Calculated properties

1. ScGaN2 (No. 123): r2SCAN atomic volume 10.5 Å³/atom
2. L10 TiGa, -1.2% (001) biaxial strain: PET-MAD-S 1.6 (machine-learned potential) atomic volume 15.3 Å³/atom
3. AlBAs2, sheet: PBE ionisation energy 5.13 eV
4. CoPdGe2 (No. 31): PW91 atomic volume 15.0 Å³/atom
5. FeCoAl2 (No. 225): EAM (force field) atomic volume 13.2 Å³/atom
6. anatase titanium dioxide (No. 141), P = 10 GPa: GFN1-xTB (tight binding) atomic volume 9.4 Å³/atom [lab value: TiO2 (I41/amd) at ambient pressure: volume = 11.36 Å³/atom (diffraction)]
7. Nb3AlC2 (No. 194): r2SCAN density of states within about 0.4 eV of the Fermi energy 0.267 states/eV per atom, G_VRH 145.4 GPa, Young's modulus (Voigt–Reuss–Hill average) 355.0 GPa, stiffness matrix element C11 405.3 GPa, stiffness matrix element C12 107.0 GPa, stiffness matrix element C13 131.6 GPa
8. LaIr3Si2 (No. 191), P = 5 GPa: r2SCAN change in cell volume -2.228 %
9. Ag (Fm-3m): r2SCAN+rVV10 density of states within about 0.2 eV of the Fermi energy 0.254 states/eV per atom, average vF 14.76 10⁵ m/s, direction-averaged Drude plasma frequency 9.389 eV, mean ρ0 × λ over crystal directions 8.415 10⁻¹⁶ Ω m² [lab value: plasma energy = 9.17 eV (Drude fit to measured dielectric function)]
10. Mn2GaAlSn2 (No. 99), ISPIN = 1: PBEsol (remark: doubtful: it includes the strain energy of another functional's geometry) energy relative to the FM-initialized state 211.7 meV per Mn atom
11. SnSSe, 2D slab: PBE hole effective mass (harmonic mean over directions) 0.366 m_e
12. CrVO3 (No. 161), +4.5% shear, axes [1-100] and [11-20]: r2SCAN density of states within about 0.2 eV of the Fermi energy 0.273 states/eV per atom, electron spin polarization in an energy window around EF -100 %, largest on-site spin moment 2.277 μB
13. ZrVCN (No. 123), cell parameters taken from ZrNbCN: PBEsol bulk modulus B0 182 GPa
14. Sn2SrCaZr4O12 (No. 139): r2SCAN (remark: doubtful: it includes the strain energy of another functional's geometry) heat of formation -3.00 eV atom⁻¹
15. Sr2HfPbO6 (I4/m): HSE06@PBE calculated energy gap 4.04 eV
16. Ge2SbGaSe5 (No. 156): rev-vdW-DF2 atomic volume 23.5 Å³/atom
17. WSi (P-6m2): PBE atomic volume 15.0 Å³/atom
18. InGa2Al2Sb5 (No. 160), +1% (0001) biaxial strain: PET-MAD-S 1.6 (machine-learned potential) atomic volume 30.8 Å³/atom
19. 6H-silicon carbide: MEAM (force field) energy per atom referenced to the R3m structure -0.70 meV/atom
20. Ba2AuGaO4 (P4/mmm): SevenNet-0 (machine-learned potential) frequency of the lowest Γ-point optical mode (negative values denote imaginary frequencies) -177.6 cm⁻¹
21. Sn2Cu5Te7 (No. 5): LDA density of states within about 0.4 eV of the Fermi energy 0.276 states/eV per atom
22. LaBiAl2O6 (I-42m): PBE atomic volume 11.1 Å³/atom
23. Ca2CuNiO6 (No. 123): RPBE (remark: doubtful: it includes the strain energy of another functional's geometry) heat of formation -1.33 eV atom⁻¹
24. YAl4BN6 (No. 156), P = 6 GPa: PET-OMat-S (machine-learned potential) atomic volume 10.7 Å³/atom
25. Ba2HfZrO6 (No. 123), uniaxially strained by +2.25% along [001], zero transverse strain: HSE06@PBE calculated energy gap 5.08 eV
26. CdZn4S5 (No. 160), +2.4% (10-10) biaxial strain: r2SCAN+rVV10 calculated energy gap 1.86 eV [lab value: CdZn4S5 (alloy, F-43m): band gap = 3.25 eV (film, 190 nm, optical absorption)]
27. perovskite Ti3AlN: SevenNet-l3i5 (machine-learned potential) atomic volume 14.1 Å³/atom
28. Pb3TiF10 (No. 47): LDA atomic volume 12.8 Å³/atom
29. SiGe (No. 187): PBEsol (remark: doubtful: the gap is so narrow that the bands may be inverted) hole effective mass (harmonic mean over directions) 0.170 m_e
30. NaSn5 (P-421m): r2SCAN atomic volume 29.9 Å³/atom
31. MgZnW2O8 (No. 3), +1% (001) biaxial strain: r2SCAN hole effective mass (harmonic mean over directions) 2.423 m_e
32. Ti2GeSi3 (No. 5): vdW-DF-cx density of states within about 0.2 eV of the Fermi energy 0.364 states/eV per atom